Computed values

formula; symmetry; experiment; method; remark; Pugh ratio (K/G); speed of longitudinal sound waves [km/s]; transverse elastic wave velocity vt [km/s]; Debye-averaged speed of sound [km/s]; ΘD [K]; minimum lattice thermal conductivity [W m-1 K-1]
Ti2S3; P-31c; -; r2SCAN; metallic, and in good metals electrons carry most of the heat; 1.36; 6.84; 4.17; 4.60; 526; 1.2
molybdenite (moly disulfide); P6_3/mmc; longitudinal speed of sound = 3.9 km/s (molybdenite), transverse speed of sound = 1.85 km/s (molybdenite), Debye temperature = 290 K; r2SCAN+rVV10; -; 1.67; 4.52; 2.61; 2.90; 328; 0.78
ordered Sr0.5Ca2.5Sb2; C2/m; -; r2SCAN+rVV10; -; 2.04; 3.71; 2.02; 2.25; 206; 0.41
Ni3Zn; I4/mmm; -; r2SCAN; metallic, and in good metals electrons carry most of the heat; 2.40; 5.73; 2.97; 3.32; 444; 1.3
YCoRhSi2; I-4m2; -; r2SCAN; metallic, and in good metals electrons carry most of the heat; 1.61; 6.65; 3.87; 4.30; 514; 1.3
CeNiC2; Amm2; -; r2SCAN; metallic, and in good metals electrons carry most of the heat; 1.64; 6.02; 3.49; 3.87; 488; 1.3
Mn2Ga2Ge; C2/m; -; r2SCAN; metallic, and in good metals electrons carry most of the heat; 1.48; 4.44; 2.65; 2.93; 348; 0.86
CaP15; P-1; -; r2SCAN+rVV10; metallic, and in good metals electrons carry most of the heat; 1.58; 4.84; 2.84; 3.15; 343; 0.78
gadolinium hydride oxide; F-43m; -; r2SCAN; -; 1.72; 5.50; 3.15; 3.50; 444; 1.2
ScPSe4; P-1; -; r2SCAN+rVV10; -; 1.65; 3.09; 1.79; 1.99; 202; 0.43
WNi2Si3; Pmc2_1; -; r2SCAN; metallic, and in good metals electrons carry most of the heat; 1.71; 6.53; 3.74; 4.15; 529; 1.4
chalcopyrite copper indium selenide; -; longitudinal speed of sound = 3.77 km/s (diamond-like, literature experiment), transverse speed of sound = 1.982 km/s (polycrystal, 295 K, ultrasonic pulse-echo), mean speed of sound = 2.338 km/s, Debye temperature = 218 K (chalcopyrite); r2SCAN; -; 2.62; 4.04; 2.03; 2.28; 233; 0.53
Y2Mg3Cu4; C2/m; -; r2SCAN; metallic, and in good metals electrons carry most of the heat; 2.83; 4.50; 2.21; 2.48; 276; 0.69
WIr2Al8; Immm; -; r2SCAN; metallic, and in good metals electrons carry most of the heat; 1.62; 6.17; 3.59; 3.98; 480; 1.2
SrCu4Al6; P-6m2; -; r2SCAN; metallic, and in good metals electrons carry most of the heat; 1.66; 6.02; 3.48; 3.87; 457; 1.1
terbium cobaltate; Pnma; -; r2SCAN+U; -; 2.01; 6.54; 3.58; 3.99; 546; 1.6
YAgGe; F-43m; -; r2SCAN; metallic, and in good metals electrons carry most of the heat; 2.58; 4.39; 2.22; 2.48; 261; 0.61
PdPt2B2; Cc; -; r2SCAN; metallic, and in good metals electrons carry most of the heat; 3.11; 4.84; 2.30; 2.58; 334; 0.99
Sr2Si2Se5; P2_1/c; -; r2SCAN+rVV10; -; 1.69; 3.87; 2.22; 2.47; 249; 0.53
SrGe2F6; C2/m; -; r2SCAN+rVV10; -; 2.40; 3.79; 1.96; 2.19; 259; 0.68
Sc3CuC4; Immm; -; r2SCAN; metallic, and in good metals electrons carry most of the heat; 1.59; 8.21; 4.80; 5.33; 703; 2.0
Ag2Mo2O5(SeO3)2; C2/c; -; r2SCAN; -; 2.81; 3.80; 1.87; 2.10; 261; 0.73
CaRh2In2; P4/mbm; -; r2SCAN; metallic, and in good metals electrons carry most of the heat; 2.56; 4.59; 2.33; 2.61; 291; 0.72
CrNi2Cu; P4/mmm; -; r2SCAN; metallic, and in good metals electrons carry most of the heat; 1.95; 5.91; 3.26; 3.64; 484; 1.4